Calculated properties

Formula; Symmetry; System; Functional; Remark; Result; experiment
Pt₇Ag; Fm-3m, No. 225; -; hybrid DFT (HSE06); -; near-Fermi-level density of states (DOS, window half-width ≈ 0.2 eV) 0.847 states/eV per atom; -
ordered Sn₀.₂₅Si₀.₃₇₅Ge₀.₃₇₅; Pm, No. 6; +2% uniaxial strain along [001], other dimensions held; DFT-PBEsol; -; lowest zone-centre optic mode frequency (negative when imaginary) 43.30 cm^-1; -
beta-Ge₃N₄; P6₃/m, No. 176; -; MACE-MPA-0 (machine-learned potential); -; volume per atom 12.7 Å3/atom; -
Ca2CuO3; Immm; +1.5% uniaxial strain along [001], other dimensions held; hybrid DFT (HSE06); without LO-TO splitting; highest phonon wavenumber at q = 0 (without LO–TO splitting) 647 cm^-1; unstrained Ca2CuO3 (Immm): highest zone-centre phonon 670 cm⁻¹ (powder, FTIR transmission)
Ag₂CO₃; P2₁/m, No. 11; at 4 GPa; DFT (r2SCAN); without LO-TO splitting; highest phonon wavenumber at q = 0 (without LO–TO splitting) 1543 cm^-1; -
Ca₂Rh₃Cd; R-3m, No. 166; -; DFT (r2SCAN); without LO-TO splitting; highest phonon wavenumber at q = 0 (without LO–TO splitting) 250 cm^-1; -
FeNi₃Al₄; P4/mmm, No. 123; -2.4% biaxial strain in the (100) plane; PET-OMAD-S (machine-learned potential); without LO-TO splitting; highest phonon wavenumber at q = 0 (without LO–TO splitting) 419 cm^-1; -
PtPdCu₆; P4/mmm, No. 123; -; DFT-PBEsol; -; "near-Fermi-level density of states (DOS, window half-width ≈ 0.2 eV) 0.425 states/eV per atom; Hill-averaged shear modulus GH 59.40 GPa; Hill Young's modulus EH 161.2 GPa; C11 232.3 GPa; C12 163.7 GPa; C13 166.3 GPa"; -
V₅RuGe₂; P-4m2, No. 115; -; PET-OMAD-S (machine-learned potential); -; "C44 88.22 GPa; ν_VRH 0.279; polycrystalline P-wave velocity 6.399 km s⁻¹; polycrystalline transverse sound velocity 3.541 km s⁻¹; Debye temperature from elastic constants 499.6 K"; -
Sc2InAlN4; C2/m; -0.8% uniaxial strain along [100]; DFT (r2SCAN); -; "lattice constant a 10.22 Å; unit-cell parameter b 3.163 Å; unit cell dimension c 5.504 Å; D_calc 5.458 g/cm^3; mean nearest-neighbor separation 2.164 Å; shortest bond length from Sc to its first coordination sphere 2.172 Å"; -
YLu3C2F4; Cm; -; DFT (r2SCAN); doubtful; me* 0.54 m₀; -
ScTiCo₄; F-43m, No. 216; -; DFT (r2SCAN); -; volume per atom 12.4 Å3/atom; -
Co₄HfTaSi₄; Cmmm, No. 65; -; r²SCAN+rVV10; -; E_f -0.58 eV atom⁻¹; -
Ga₂AlBAs₄; R3m, No. 160; -; PET-OMAD-S (machine-learned potential); -; lowest zone-centre optic mode frequency (negative when imaginary) 50.50 cm^-1; -
LiFeCl₄; I-4, No. 82; -; PET-OMat-S (machine-learned potential); doubtful: it relaxed to a cell whose proportions differ from the given one's by over 8%; volume per atom 30.3 Å3/atom; -
ordered HfIn₀.₅Al₀.₅; I-4m2, No. 119; -; DFT (r2SCAN); -; "near-Fermi-level density of states (DOS, window half-width ≈ 0.2 eV) 0.363 states/eV per atom; Fermi-surface average of vF 3.914 10⁵ m/s; direction-averaged ωp 2.826 eV; intraband plasma frequency ωp (E ∥ ab) 2.602 eV; unscreened plasma frequency along c 3.228 eV; ρ0λ averaged over transport directions 30.49 10⁻¹⁶ Ω m²"; -
V2Nb2CN3; Pmm2; -; PET-OMat-S (machine-learned potential); -; lowest zone-centre optic mode frequency (negative when imaginary) 154.8 cm^-1; -
FePtRhGe; F-43m; -; RPA@PBEsol; doubtful: it includes the strain energy of another functional's geometry; E_f -0.24 eV atom⁻¹; -
Ni6GeSi2; P-6; on the lattice of Pd6GeSi2; hybrid DFT (HSE06); -; near-Fermi-level density of states (DOS, window half-width ≈ 0.2 eV) 0.259 states/eV per atom; -
LaPt₃; Pm-3m, No. 221; on the lattice of LaSn3; WC+SOC; -; computed band gap 0.00 eV; -
La2PdGa; P4/mmm; -; DFT-PBEsol; without LO-TO splitting; highest phonon wavenumber at q = 0 (without LO–TO splitting) 118 cm^-1; -
Ba₂Sc₂P₂C; I4/mmm, No. 139; -; hybrid DFT (HSE06); -; near-Fermi-level density of states (DOS, window half-width ≈ 0.2 eV) 0.075 states/eV per atom; -
MgV₄GaC₂; P-6m2, No. 187; -; PET-OMAD-S (machine-learned potential); -; lowest zone-centre optic mode frequency (negative when imaginary) 87.49 cm^-1; -
In2AlBSb4; Amm2; -; DFT-PBEsol; -; "near-Fermi-level density of states (DOS, window half-width ≈ 0.2 eV) 0.067 states/eV per atom; Hill-averaged shear modulus GH 25.89 GPa; Hill Young's modulus EH 66.79 GPa; ν_VRH 0.290; calculated Vickers hardness (empirical relation) 3.909 GPa; polycrystalline P-wave velocity 4.001 km s⁻¹"; -